Formula, Symmetry, Method, αV/3 at room temperature (r2SCAN) [ppm/°C], Average linear thermal expansion coefficient from 300 to 1000 K calculated with r2SCAN [ppm/°C], r2SCAN Grüneisen parameter γ at room temperature, Thermal pressure coefficient αK_T at room temperature calculated with r²SCAN [MPa/K], experiment
NbTiC2, I41/amd, "r2SCAN, quasi-harmonic to first order", 6.0, 7.3, 1.80, 5.05, -
Sc3BiTe2, Immm, "r2SCAN+rVV10, quasi-harmonic to first order", 13.5, 14.2, 1.70, 2.68, -
HfTaC2, R-3m, "r2SCAN, quasi-harmonic to first order", 5.6, 6.7, 1.82, 4.84, "HfTaC2 (alloy, Fm-3m): linear thermal expansion coefficient = 7.41 10⁻⁶/K (95.7% dense, 298 to 2273 K)"
Zr3Se, P42/n, "r2SCAN, quasi-harmonic to first order", 9.3, 9.8, 1.70, 3.31, -